We ran vdW-DF on cubic Ga3AlN4 in P-43m (remark: without LO-TO splitting) and found that its highest optical phonon frequency at Γ is 666 1/cm. We ran DFT-LDA on rhombohedral NaAsF4 in R-3m and found that its bulk modulus B is 75 GPa. We ran DFT-LDA on trigonal ZrSnS3Se in P3m1 (+1.5% uniaxial strain along [1-100]) (remark: doubtful: the gap is so narrow that the bands may be inverted) and found that its electron effective mass m* is 0.44 m_e. When monoclinic In8P3As5 in Pm (Pm order with 50% unlike pairs) is calculated with DFT (r2SCAN), the E − E(Pm order, 46% unlike pairs) is -1.568 meV/atom. When a nanosheet of SnSb2S2Te2 (+1% biaxial strain in its plane) is calculated with revPBE, the calculated bandgap energy is 0.26 eV. When hexagonal WBiF in P-6m2 (at 1 GPa) is calculated with DFT-LDA, the average DOS within approximately ±0.2 eV of the Fermi level is 1.182 states/eV per atom. When monoclinic BaSr2Sn3O6 in C2 (-3.6% biaxial strain in the (001) plane) is calculated with DFT-LDA (remark: doubtful: the gap is so narrow that the bands may be crossed or inverted), the calculated lowest direct bandgap is 0.124 eV. We ran WC on PbSrTi2O6 in P4mm (on the lattice of BaSrTi2O6) (remark: doubtful) and found that its electron effective mass m* is 0.62 m_e. We ran PET-OMat-S (machine-learned potential) on trigonal MgCdNF in P3m1 (+3% biaxial strain in the (0001) plane, other dimensions held) (remark: without LO-TO splitting) and found that its highest optical phonon frequency at Γ is 530 1/cm. When a nanosheet of germanium(II) iodide (GeI2) is calculated with PET-MAD-S 1.6 (machine-learned potential) (remark: without LO-TO splitting), the highest optical phonon frequency at Γ is 184 1/cm. When orthorhombic NaYZr2O6 in Amm2 is calculated with DFT (PBE), the calculated lowest direct bandgap is 3.872 eV. When orthorhombic hafnium zirconate (HfZrO4) in Pmmn (-0.5% uniaxial strain along [100]) is calculated with SevenNet-0 (machine-learned potential), the energy relative to the unstrained structure is 0.177 meV/atom and the uniaxial tensile stress (negative in compression) is -0.988 GPa. We ran DFT (PBEsol) on tetragonal rutile vanadium(IV) oxide and found that its average DOS within approximately ±0.2 eV of the Fermi level is 0.481 states/eV per atom, its degree of spin polarisation around EF is 91.54 % and its highest spin magnetic moment among all atomic sites is 1.004 μ_B. When tetragonal LaYAl2O6 in P4/mmm is calculated with r²SCAN+D3(BJ)-ATM, the lowest zone-centre optic mode frequency (negative when imaginary) is -61.62 1/cm. We ran DFT (PBE) on orthorhombic Nd2Ni7P4 in Pmn21 and found that its volume per atom is 13.9 Å³/atom. As measured, Nd2Ni7P4 (Pmn21) has a volume of 13.91 Å³/atom (diffraction). We ran DFT (PBEsol) on KBiHf2O6 in Amm2 and found that its calculated bandgap energy is 3.52 eV. When orthorhombic Pr2Ni3Ge2Si3 in Ibam is calculated with DFT (PBE), the lattice parameter along the a axis is 9.692 Å, the length of lattice vector b is 11.69 Å and the cell parameter along the c axis is 5.869 Å. We ran DFT (PBEsol) on MgZn2S3 in Imm2 and found that its electron effective mass m* is 0.20 m_e. When hexagonal Fe6AgNi in P-6m2 is calculated with MACE-MPA-0 (machine-learned potential), the bulk modulus B is 129 GPa. When orthorhombic GdCo6Ge6 in Cmcm is calculated with PBE+U, the highest spin magnetic moment among all atomic sites is 6.910 μ_B. When orthorhombic Pb2SnTiO6 in Amm2 is calculated with MACE-MPA-0 (machine-learned potential) (remark: without LO-TO splitting), the highest optical phonon frequency at Γ is 736 1/cm. When Na2Ni4Zn2O7 in P42nm is calculated with PBE+U, the formation enthalpy is -1.31 eV atom⁻¹. When MgCr2O4 in Cmc21 is calculated with DFT-LDA (remark: doubtful), the electron effective mass m* is 3.32 m_e. We ran DFT (PBE) on orthorhombic SnGeO4 in Cmmm and found that its lowest zone-centre optic mode frequency (negative when imaginary) is 120.7 1/cm. When tetragonal Mo3Al5 in P4/mmm is calculated with EAM (force field), the volume per atom is 17.3 Å³/atom. We ran SevenNet-l3i5 (machine-learned potential) on tetragonal nickel difluoride (NiF2) in P42/mnm (on the lattice of MnF2) and found that its polycrystalline shear modulus in the Voigt-Reuss-Hill approximation is 28.07 GPa, its polycrystalline Young's modulus (Hill) is 72.98 GPa, its Hill-averaged Poisson ratio is 0.300, its isotropic aggregate VP is 5.031 km/s, its shear sound speed (polycrystalline) is 2.689 km/s and its Debye temperature from elastic constants is 372.9 K. Experiment gives unstrained NiF2 (rutile, P42/mnm) a shear modulus of 45.9 GPa (300 K, Hill average from single-crystal elastic constants, ultrasonic pulse), a Poisson's ratio of 0.331 (300 K, Hill average from single-crystal elastic constants, ultrasonic pulse), a longitudinal speed of sound of 6.147 km/s (300 K, isotropic Hill average from single-crystal elastic constants, ultrasonic pulse), a transverse speed of sound of 3.088 km/s (300 K, isotropic Hill average from single-crystal elastic constants, ultrasonic pulse) and a Debye temperature of 461.9 K (300 K, from elastic constants, from Hill average sound velocities at room temperature, ultrasonic pulse). We ran HSE06@PBE on Ga2AlN3 in P3m1 and found that its calculated bandgap energy is 3.69 eV. When Ga2AlN3 (alloy, P63mc) is measured, the band gap is 4.09 eV (film, photoluminescence peak). We ran DFT (PBEsol) on ZrTiCu2 in Cm (+1% uniaxial strain along [001]) and found that its lattice parameter along the a axis is 8.820 Å, its length of lattice vector b is 6.413 Å, its cell parameter along the c axis is 7.385 Å, its mass density is 7.256 g/cm³, its mean distance to the closest neighbouring atom is 2.638 Å and its shortest bond length from Ti to its first coordination sphere is 2.614 Å. We ran DFT (PBE) on orthorhombic La3Sn2N3O4 in Immm and found that its orientationally averaged effective hole mass (harmonic average) is 2.062 m_e. We ran DFT (PBEsol) on Cd7ZnTe8 in P3m1 and found that its formation enthalpy is -0.37 eV atom⁻¹. We ran DFT (PBEsol) on PbSnO3 in Amm2 (+2.25% biaxial strain in the (010) plane) and found that its energy relative to the unstrained structure is 9.406 meV/atom and its mean in-plane stress (negative in compression) is 4.944 GPa. When tetragonal ZrTi3O8 in P-4m2 is calculated with DFT (PBEsol), the lattice parameter along the a axis is 3.829 Å, the cell parameter along the c axis is 9.862 Å, the mass density is 4.166 g/cm³, the mean distance to the closest neighbouring atom is 1.963 Å, the shortest bond length from Zr to its first coordination sphere is 2.010 Å and the maximum distance from Zr to its first-shell neighbors is 2.193 Å.